Simulation summary

1. Zr4GaSi7 (Imm2): DFT-r2SCAN V/N 17 Å3/atom
2. MgTe (P42/mnm): r2SCAN+rVV10 V/N 35 Å3/atom [measured: MgTe (P63mc): volume = 33.00 Å³/atom (diffraction)]
3. Ni7Pt4Te (P4/mmm): DFT-r2SCAN V/N 13 Å3/atom
4. PdPtTl2 (Cmcm): DFT-r2SCAN V/N 20 Å3/atom
5. Ca3SnO (P63/mmc): DFT-HSE06 V/N 23 Å3/atom [measured: Ca3SnO (Pm-3m): volume = 22.59 Å³/atom (diffraction)]
6. ScHf7TiN11 (Cm): DFT-PBEsol V/N 12 Å3/atom
7. NbVO5 (Pnma): DFT-r2SCAN V/N 16 Å3/atom
8. Sc2Hf4TiTaN10 (Cm): DFT-r2SCAN V/N 11 Å3/atom
9. TiCl4 (P21/c): r2SCAN+U V/N 32 Å3/atom [measured: volume = 29.62 Å³/atom (150 K, diffraction)]
10. Cu3TaTe4 (P-43m): r2SCAN+rVV10 V/N 26 Å3/atom
11. K2MoO3S (C2/m): DFT-r2SCAN V/N 20 Å3/atom
12. CaCdHf2O6 (P21/m): DFT-r2SCAN V/N 13 Å3/atom
13. ScTiC2 (I41/amd): DFT-r2SCAN V/N 11 Å3/atom
14. NiTi13Ge2O32 (Immm): r2SCAN+U V/N 10 Å3/atom
15. MnGa2S4 (I-4): DFT-r2SCAN V/N 22 Å3/atom [measured: MnGa2S4 (C2/c): volume = 20.77 Å³/atom (diffraction)]
16. Sr3SnO5 (Imma): DFT-r2SCAN V/N 16 Å3/atom
17. ZnB2O4 (R-3): DFT-HSE06 V/N 8 Å3/atom
18. GeSBrCl (Pna21): DFT-r2SCAN V/N 31 Å3/atom
19. NbCo (Pm-3m): DFT-r2SCAN V/N 15 Å3/atom
20. Ag11Mo(PO4)4 (I-4): DFT-r2SCAN V/N 14 Å3/atom
21. TlBa2TaNb2O10 (Cmcm): DFT-r2SCAN V/N 15 Å3/atom
22. Pb3Hf5Si8O32 (P-4m2): r2SCAN+rVV10 V/N 11 Å3/atom
23. BaRh4Ir4Ga6Bi2 (P4/mmm): DFT-r2SCAN V/N 18 Å3/atom
24. Mg(NH2)F (Pmm2): DFT-r2SCAN V/N 10 Å3/atom